compound, space group, case, theory, remark, result, lab value
GaAlSe3, C2/m, +2% biaxial strain in the (001) plane, PBE, -, volume 23.8 Å³ per atom, -
YGdO₃, P3m1, uniaxial strain ε = +2% along [11̄00], PBE, -, largest spin moment on one atom 6.879 μB, -
Hg₂SeTe, R3m, -, PET-OMat-S (machine-learned potential), -, bulk modulus 36 GPa, -
BaAl₂TiO₆, P4/mmm, -, BLYP, -, mean electron effective mass 0.95 electron masses, -
AlBNP, P6̄m2, +4.5% shear deformation between [11̄00] and [112̄0], LDA, -, lowest optical phonon at the zone centre (negative if imaginary) 47.14 cm⁻¹, -
WCrO₆, P2₁/m, "+3% biaxial strain parallel to (001), zero out-of-plane strain", rev-vdW-DF2, -, calculated band gap 1.10 eV, -
Mn₂PCl, R3̄m, -, PBEsol, not the ground state, formation energy -0.28 eV per atom, -
NbSiC2, P3m1, -1% biaxial strain in the (0001) plane, r2SCAN, -, "density of states within about 0.2 eV of the Fermi level 0.357 states/eV per atom; energy relative to the unstrained cell 3.115 meV/atom; mean in-plane stress, positive in tension -3.895 GPa", -
WSSe, P6̄m2, "biaxial ε∥ = -2.4%, (0001) plane", HSE06@PBE, -, calculated smallest direct gap 2.289 eV, "WSSe (alloy, P63/mmc): optical gap 1.77 eV (1 layer, micro-photoluminescence peak)"
HfSnO4, Cmmm, -, GW (G0W0 from PBE), -, calculated band gap 4.03 eV, -
MoSSe, P-3m1, -4.5% biaxial strain in the (0001) plane, LDA, -, "energy relative to the unstrained cell 67.81 meV/atom; mean in-plane stress, positive in tension -14.06 GPa", -
Li₄VO₄F, Cc, -, PBE+U, -, largest spin moment on one atom 0.000 μB, -
Mo₂S₃Se, P3m1, -, r2SCAN, -, calculated smallest direct gap 1.406 eV, -
orthorhombic NiGe, -, -, PET-OMat-S (machine-learned potential), -, volume 13.6 Å³ per atom, volume 13.40 Å³/atom (diffraction)
Na₄Mg₂SeS₃, Fmm2, uniaxial strain ε = +4.5% along [010], PBEsol, -, longest distance from Mg to its first shell of neighbours 2.692 Å; mean transverse strain -1.323 %, -
KNaGeF₆, F4̄3m, "biaxial ε∥ = -0.5%, (001) plane", PET-MAD-S 1.6+D3(BJ) (machine-learned potential), -, lowest optical phonon at the zone centre (negative if imaginary) 35.65 cm⁻¹, -
zinc-blende AgBr, -, "biaxial ε∥ = +1%, (001) plane", PBE, -, density 4.954 g/cm³; mean distance to the nearest neighbour 2.735 Å; shortest distance from Br to its first shell of neighbours 2.735 Å; longest distance from Br to its first shell of neighbours 2.735 Å; strain normal to the (001) plane -1.716 %, "unstrained AgBr (bromargyrite, rock salt, Fm-3m): density 6.4772 g/cm³ (299 K, X-ray diffraction)"
Ba₃Zr₂O₇, I4/mmm, -, PBEsol, -, volume 15.9 Å³ per atom, -
KLaSn₂O₆, P4/mmm, -, PBEsol, -, lattice constant a 4.040 Å; lattice constant c 8.157 Å; density 6.378 g/cm³; mean distance to the nearest neighbour 2.180 Å; shortest distance from Sn to its first shell of neighbours 2.006 Å; longest distance from Sn to its first shell of neighbours 2.072 Å, -
MnFeSe₂, P3̄m1, -, optB88-vdW, -, net magnetic moment 1.24 μB per atom, -
FeNbSe₄, P2/m, at 1 GPa, rev-vdW-DF2, -, volume 19.8 Å³ per atom, -
V₂SbAsS₆, Cm, with the lattice vectors of V₂PAsS₆, WC, -, density of states within about 0.2 eV of the Fermi level 0.513 states/eV per atom; spin polarisation near the Fermi level 97.96 %; largest spin moment on one atom 1.898 μB, -
CuInO2, P3m1, +3% uniaxial strain along [0001], PBEsol, -, lattice constant a 3.408 Å; lattice constant c 5.502 Å; density 6.312 g/cm³; mean distance to the nearest neighbour 2.058 Å; shortest distance from O to its first shell of neighbours 2.000 Å; longest distance from O to its first shell of neighbours 2.237 Å, -
CuO, P63/mmc, at 4.5 GPa, TPSS, doubtful, density of states within about 0.4 eV of the Fermi level 0.928 states/eV per atom, -
PtTe2, P-3m1, -, PBE, -, volume 25.7 Å³ per atom, volume 24.43 Å³/atom (diffraction)
Ta₂Nb₃VN₆, P3m1, "P3m1 chemical order, 0% hetero-pairs", BLYP, doubtful: it includes the strain energy of another functional's geometry, energy relative to the P3m1 order with 10% unlike pairs 1.551 meV/atom, -
TaNb₃C₃, R3m, "biaxial ε∥ = +0.5%, (0001) plane", r2SCAN, -, "density of states within about 0.2 eV of the Fermi level 0.285 states/eV per atom; energy relative to the unstrained cell 1.083 meV/atom; mean in-plane stress, positive in tension 2.776 GPa", -
MnZnSSe, Cm, -, MACE-MPA-0 (machine-learned potential), -, bulk modulus 50 GPa, -
BaTiO₃, Pm3̄m, with the lattice vectors of PbTiO₃, WC, -, mean electron effective mass 0.55 electron masses, BaTiO3 (P4mm): electron mass 6.5 m_e (n-type)
GeBi₂Te₄, R3̄m, at 8 GPa, GFN1-xTB (tight binding), -, volume 25.8 Å³ per atom, GeBi2Te4 (R-3m) at ambient pressure: volume 29.61 Å³/atom (diffraction)
beta-NaHSO₄, -, +2.4% shear deformation between [100] and [010], PBE, doubtful, hole mass (harmonic mean over directions) 8.311 m_e, -
AuFeMn2O6, R3, -, PBEsol, -, formation energy -1.19 eV per atom, -